First-principles data

revPBE run on AlSc3O6 [R3] (remark: doubtful: it includes the strain energy of another functional's geometry) finished: E_f = -3.18 eV/atom
r2SCAN run on orthorhombic Hf3SnO8 [Pmm2] finished: conduction-band effective mass = 0.47 m₀
EAM (force field) run on L10 NiFe [P4/mmm], under uniaxial strain of -0.8% in the [001] direction (remark: without LO-TO splitting) finished: highest optical phonon frequency at Γ = 300 1/cm
PBE run on MnNi2In [Fm-3m] finished: net spin moment = 1.06 μ_B/atom [expt.: saturation moment per atom = 1.143 μB (low-temperature magnetization)]
PBE run on tetragonal ordered PbTe0.5S0.5 [P4/mmm], [110], [001] shear strain component = +3.6% finished: lowest zone-center optical phonon frequency (negative if imaginary) = -94.73 1/cm
PBEsol run on Cs2AgCoF6 [Fm-3m] finished: volume per atom = 16.4 Å³/atom
rev-vdW-DF2 run on orthorhombic AlGa2N3 [Imm2] finished: volume per atom = 11.2 Å³/atom
PBE run on CeOTe [F-43m] finished: volume per atom = 25.5 Å³/atom